Within r2SCAN meta-GGA, Ni<sub>6</sub>GeAs [P4/mmm] is found to have a volume of 11.1 Å³ per atom.
SiGeTe2I2 [P-1] was studied in r2SCAN+D3(BJ), where its volume equals 36.2 Å³ per atom.
Experiment gives BaZnSn (P63/mmc) a volume of 31.37 Å³/atom (diffraction). BaZnSn [Cmcm] was studied in GGA-PBEsol, where its volume equals 30.4 Å³ per atom.
Within rev-vdW-DF2, Zr<sub>2</sub>N [Pnnm] is found to have a volume of 16.0 Å³ per atom.
Within r2SCAN meta-GGA, CuLa<sub>2</sub>Ca [P4mm] is found to have a volume of 30.6 Å³ per atom.
ZnTeO<sub>4</sub> [P2/c] (P = 12 GPa) was studied in HSE06 hybrid DFT, where its volume equals 10.4 Å³ per atom.
Within GGA-PBEsol, B<sub>2</sub>PAs [I-42d] (-4.5% [110] uniaxial strain) is found to have a volume of 12.1 Å³ per atom.
Within r2SCAN+SOC, Ga<sub>3</sub>V<sub>2</sub>Ti [Cmmm] is found to have a volume of 14.3 Å³ per atom.